| Formula | Space group | Theory | Volume [Å³/atom] | measured |
|---|---|---|---|---|
| YPd3Si2 | Imma | DFT (r2SCAN) | 16.6 | - |
| SrLu4O7 | Cm | DFT (r2SCAN) | 13.5 | - |
| (NHCl2)(Cl2) | C2/m | r2SCAN+D3 | 22.7 | - |
| Cu3PSe4 | Pmn21 | DFT (r2SCAN) | 20.4 | volume = 20.39 Å³/atom (diffraction) |
| LiAlSe2 | I-42d | HSEsol | 22.8 | - |
| LaRhTl2 | Cmcm | DFT (r2SCAN) | 24.4 | - |
| LuTi2Ga4 | I4/mmm | DFT (r2SCAN) | 17.2 | - |
| wurtsalt ZnZrN2 | P3m1 | DFT (r2SCAN) | 12.3 | - |
| Lu2ScTl3 | P4/mmm | DFT (r2SCAN) | 24.5 | - |
| LaCN2 | R-3m | r2SCAN+rVV10 | 16.3 | - |
| Pb3BeO4 | P-3 | hybrid DFT (HSE06) | 17.9 | - |
| K3Na(NO3)4 | R3 | r2SCANh | 14.5 | - |
| Ba2AgO3 | Immm | hybrid DFT (HSE06) | 18.1 | - |
| CsTlTiO3 | Cmcm | HSEsol | 19.6 | - |
| vacancy-ordered double perovskite Cs2HfCl6 | - | r2SCAN0 | 32.0 | - |
| CsRh4Zn2As2 | P4/mmm | DFT (r2SCAN) | 19.4 | - |